DFT results

compound & symmetry & method & result & lab value \\
\hline
Mg5Pd6Sc & P2/m & r²SCAN & ratio of absorption cross-section to particle volume for a small sphere suspended in water at wavelengths of 400 to 700 nm 26 μm²/μm³; ratio of absorption cross-section to particle volume for a small sphere suspended in water at wavelengths of 700 to 1350 nm 4.4 μm²/μm³ & - \\
Pt12RhZn3 & P4/mmm & r²SCAN & K_0 243 GPa & - \\
Ag3Sn & Pm-3m & r²SCAN & interband ε_2 at 3 eV 9.0; interband ε_2 at 5 eV 4.2 & - \\
WNi2 & Immm & r²SCAN & C11 456 GPa; C12 243 GPa; C13 129 GPa; C22 350 GPa; C23 224 GPa; C33 494 GPa & - \\
BDyPt3 & P4mm & r²SCAN & C11 277 GPa; C12 165 GPa; C13 159 GPa; C33 263 GPa; C44 47.7 GPa; C66 127 GPa & - \\
CsGdS2 & P63/mmc & r²SCAN+rVV10 & mean atomic volume 29 A^3/atom & volume 29.35 Å³/atom (293 K, diffraction) \\
Cu2O7V2 & Fdd2 & r²SCAN shifted to the HSE06 gap & threshold energy for direct absorption of 1 per micrometer 3.50 eV; theoretical blueshift of the absorption onset from the bandgap 0.06 eV; threshold energy for direct absorption of 10 per micrometer 3.54 eV; α at 589 nm (direct transitions only) 0.00 per μm; limiting efficiency of a 0.5-micrometre-thick solar cell based on the direct absorption spectrum 1.2 % & - \\
BaGe2Ni4Sr & P-6m2 & r²SCAN & average Bader charge of Ba 1.17 e; average Bader charge of Sr 1.35 e; average Bader charge of Ni -0.41 e; average Bader charge of Ge -0.45 e & - \\
CuNiPt & P4/nmm & r²SCAN & Fermi-level DOS including spin-orbit effects 0.59 per eV per atom; cohesive energy including spin-orbit coupling 4.62 eV/atom & - \\
Sc3Si3Zr2 & P63/mcm & r²SCAN & Sc 3d projected DOS at the Fermi level (states/eV per Sc atom) 0.99; Zr 4d projected DOS at the Fermi level (states/eV per Zr atom) 1.42; Si 3p projected DOS at the Fermi level (states/eV per Si atom) 0.15 & - \\
CPV3 & Cmcm & r²SCAN & reflectance at a wavelength of 450 nm 50 %; reflectance at a wavelength of 550 nm 58 %; reflectance at a wavelength of 633 nm 59 %; reflectance at a wavelength of 650 nm 60 % & - \\
TlFeSbF6 & P1 & r²SCAN+U & electron effective mass at 6° from the b axis 0.69 mₑ; effective electron mass at 17° to the a* axis 0.99 mₑ; electron effective mass at 17° from the normal to the ab plane 1.2 mₑ & - \\
C4H16B10 & C2/c & r²SCAN+rVV10 & crystal density 1.14 g/cc & - \\
Al4Ga4Y3 & Immm & r²SCAN & shortest Ga–Al bond length 2.50 Å; shortest Y–Ga bond length 3.07 Å & - \\
C3N2Zr8 & C2/m & r²SCAN & spectral width of the hyperbolic regime 0.00 eV; mean interband ε″ (800–2500 nm) 28 & - \\
SrFe(TeO3)2 & C2/c & r²SCAN+U & theoretical bandgap 2.2 eV & - \\
GaMoO6Pa & P42nm & r²SCAN & magnetic moment per atom 0.0 Bohr magnetons per atom & - \\
defect pyrochlore O3PbSn & - & r²SCAN & C11 207 GPa; C12 102 GPa; C44 62.3 GPa & - \\
FeKNaO3 & C2/c & r²SCAN+U shifted to the HSE06 gap & refractive index n (λ → ∞) 2.01; optical permittivity ε_opt 4.04; n(589 nm) 2.18; birefringence Δn at long wavelengths 0.407; 589 nm birefringence 0.551; threshold energy for direct absorption of 1 per micrometer 2.48 eV & - \\
La4Mg & I4/m & r²SCAN & K_0 28 GPa & - \\
AgFeGa & P4/nmm & r²SCAN & J_s 0.64 T; Fermi-level spin polarization 7 % & - \\
In5MgTe8 & C2 & r²SCAN+rVV10 & shortest In–Te bond length 2.81 Å; shortest Mg–Te bond length 2.81 Å & - \\
CuLaO3Rb & C2/m & HSE & theoretical bandgap 3.3 eV & - \\
HfSiV & P4/nmm & r²SCAN & N(E_F) 0.39 per eV per atom & - \\
Sr4CuFe3O12 & Im-3m & r²SCAN+U & J_s 0.51 T; Fermi-level spin polarization -35 % & - \\
NiScZn4 & Pmma & r²SCAN & G 38.4 GPa; Young modulus 102 GPa; Poisson's ratio 0.33; crystal density 6.74 g/cc; hydrostatic bulk modulus 101 GPa; elastic anisotropy (universal index) 2.4 & - \\
GaLa3 & P21/m & r²SCAN & shortest La–Ga bond length 3.19 Å & - \\
Ga3Mn2Ti3 & P-62m & r²SCAN & J_s 0.34 T; Fermi-level spin polarization 45 % & - \\
NiCmO3 & Pnma & r²SCAN+U & Drude plasma energy ħΩ_p 1.87 eV; RMS Fermi velocity 2.51 ×10⁵ m/s; resistivity–mean free path product (ρλ) 39.7 ×10⁻¹⁶ Ω m²; ħω_p,min 1.79 eV; maximum Drude plasma frequency 2.01 eV; resistivity–mean free path product along the best axis 37.1 ×10⁻¹⁶ Ω m² & - \\
CaFe6Ge6 & P6/mmm & r²SCAN & mean interband ε″ (800–2500 nm) 38 & - \\
Mn2Pd5Ge & Pbam & r²SCAN & shortest Pd–Ge bond length 2.54 Å; shortest Mn–Pd bond length 2.68 Å & - \\
CCo2GeSiY2 & Cm & r²SCAN & magnetic moment per atom 0.0 Bohr magnetons per atom & - \\